cubic LaCaAlTiO6 in F-43m, cubic; SevenNet-0 (machine-learned potential) (remark: without LO-TO splitting); highest phonon wavenumber at q = 0 (without LO–TO splitting) 819 cm-1
quartz (SiO2) in P3221, trigonal, +1.5% uniaxial strain parallel to [1-100]; r2SCAN+D3(BJ); calculated E_gap 6.50 eV; vs experimental value: unstrained SiO2 (quartz, P3121): band gap = 9.0 eV (approximate)
hexagonal ordered Sn0.5Si0.5O2 in P63, hexagonal; GGA-PBEsol; electron effective mass m* 0.59 m_0
LuYSc2O6 in R32; HSE; calculated minimum direct energy gap 5.192 eV
rhombohedral BiSbSe3 in R3m, rhombohedral, +1% equibiaxial strain in (0001); PBE+D3(BJ); (0001) out-of-plane strain -1.077 %
orthorhombic ordered Sn0.5Ge0.5S in Pmn21, orthorhombic; DFT-LDA (remark: without LO-TO splitting); highest phonon wavenumber at q = 0 (without LO–TO splitting) 297 cm-1
trigonal LaLuO3 in P3m1, trigonal, +3% biaxial strain in (0001), no Poisson relaxation; GGA-PBEsol; total energy per atom referenced to zero strain 26.93 meV per atom; mean in-plane stress (negative in compression) 9.700 GPa
BaSrMn2O6 in P-6m2, +1.2% uniaxial strain along [1-100]; r²SCAN (remark: not the ground state); electron effective mass m* 0.95 m_0
orthorhombic Y2Fe5Ni5 in Amm2, orthorhombic, +3% equibiaxial strain in (001); MACE-MPA-0 (machine-learned potential); total energy per atom referenced to zero strain 17.11 meV per atom; mean in-plane stress (negative in compression) 6.069 GPa
hexagonal SnSSe in P63mc, hexagonal, +0.8% equibiaxial strain in (0001); PBE+D3(BJ) (remark: doubtful); ⟨ε_∞⟩ 10.55
MgCl2, 2D slab; LAK; ionization energy 8.80 eV
tetragonal Be3MgO4 in I-42m, tetragonal; r2SCAN+rVV10 (remark: doubtful); hole conductivity effective mass (directional harmonic mean) 1.120 m_0
rhombohedral WS2, +2% equibiaxial strain in (10-10); GFN1-xTB (tight binding); mean atomic volume 17.5 Å3/atom; vs experimental value: unstrained WS2 (R3m): volume = 17.74 Å³/atom (diffraction)
rhombohedral Cr2Se3 in R-3, rhombohedral, +0.75% uniaxial strain parallel to [0001]; GGA-PBEsol; mean transverse strain ε_trans -0.212 %
trigonal Ba2TiVS6 in P-3m1, trigonal; GGA-PBEsol; mean atomic volume 21.4 Å3/atom
CdCoO2 in P-4m2, +1% uniaxial strain along [110]; LAK; maximum local spin moment 2.579 μB
monoclinic ordered Cd0.8Hg0.2Te in Cm, monoclinic; HSE06@PBE; calculated E_gap 1.10 eV; vs experimental value: Cd0.8Hg0.2Te (alloy, F-43m): band gap = 1.05 eV (300 K, optical transmission)
In4Al2N3As3 in Cm; GGA-PBE; average distance from the As site to its 4 nearest neighbors 2.541 Å
orthorhombic BaPbZr2O6 in Amm2, orthorhombic; WC; mean atomic volume 14.6 Å3/atom
trigonal ordered Ga0.5Al0.5N in P3m1, trigonal; GGA-PBE; bulk modulus 183 GPa
monoclinic ordered K0.5Na0.5CrSe2 in C2/m, monoclinic, FM state; HSEsol; magnetic moment 0.75 Bohr magnetons per atom
hexagonal InTe in P63/mmc, hexagonal; r2SCAN+D3(BJ); elastic tensor component C33 33.73 GPa; elastic tensor component C44 7.69 GPa; ν (Hill average) 0.264
cubic In2NiAg in F-43m, cubic; r²SCAN; mean density of states in a window of roughly ±0.2 eV centred on E_F 0.321 states/eV per atom; average electron speed at the Fermi level 8.659 10⁵ m/s
monoclinic ordered GaP0.25As0.5Sb0.25 in Pm, monoclinic; GGA-PBE; density ρ 4.923 g cm⁻³; average nearest-neighbor distance 2.470 Å; a 7.116 Å; b lattice parameter 4.104 Å; c-axis length 7.122 Å; β angle of the conventional unit cell 109.5 deg